1. Sr2AuP (Fm-3m): r2SCAN (remark: without LO-TO splitting) top optical phonon 152 cm-1
2. TiCuAl6 (Fm-3m): HSE03 (remark: without LO-TO splitting) top optical phonon 387 cm-1
3. SrN3Br (P2_1/m): PET-MAD-S 1.6+D3(BJ) (machine-learned potential) (remark: without LO-TO splitting) top optical phonon 2141 cm-1
4. ordered Cd0.4Hg0.6S0.6Se0.4 (Imm2): PET-OMat-S (machine-learned potential) (remark: without LO-TO splitting) top optical phonon 247 cm-1
5. TaHf2W3 (P4/mmm): PET-OMat-S (machine-learned potential) (remark: without LO-TO splitting) top optical phonon 170 cm-1
6. HgI (mercury(I) iodide) (I4/mmm): rev-vdW-DF2 (remark: without LO-TO splitting) top optical phonon 172 cm-1; vs experiment: highest zone-centre phonon = 194 cm⁻¹ (Raman and infrared spectroscopy)
7. sinoite (disilicon dinitride oxide), (001)-plane biaxial strain: +4.5%: r2SCAN (remark: without LO-TO splitting) top optical phonon 979 cm-1
8. HfO2 (P42/nmc), at 7.5 GPa: PET-OMAD-S (machine-learned potential) (remark: without LO-TO splitting) top optical phonon 681 cm-1; vs experiment: HfO2 (P21/c) at ambient pressure: highest zone-centre phonon = 773 cm⁻¹ (Raman scattering)
9. Ba2IrCu (R3m): PBEsol (remark: without LO-TO splitting) top optical phonon 195 cm-1
10. Zr2N (I4_1/amd), (001)-plane biaxial strain: +1.5%: PET-OMat-S (machine-learned potential) (remark: without LO-TO splitting) top optical phonon 522 cm-1
11. Ba2CuO3 (Immm), -1.5% biaxial strain in the (001) plane: r2SCAN (remark: without LO-TO splitting) top optical phonon 445 cm-1
12. MgHg5Se4Te2 (P3m1), (0001)-plane biaxial strain: +2%: PET-MAD-S 1.6 (machine-learned potential) (remark: without LO-TO splitting) top optical phonon 249 cm-1
13. ordered Cd0.5Zn0.5In2O4 (R3m): MACE-MPA-0 (machine-learned potential) (remark: without LO-TO splitting) top optical phonon 590 cm-1
14. YCu4Zn2 (I4/mmm), (001)-plane biaxial strain: +1.5%: SevenNet-0 (machine-learned potential) (remark: without LO-TO splitting) top optical phonon 250 cm-1
15. Na2BiSbSe4 (P2/m): MACE-MPA-0 (machine-learned potential) (remark: without LO-TO splitting) top optical phonon 189 cm-1
16. ordered Mg0.75Cd0.25Te0.25S0.75 (R3m), under uniaxial strain of +1% in the [11-20] direction, other dimensions fixed: PBEsol (remark: without LO-TO splitting) top optical phonon 313 cm-1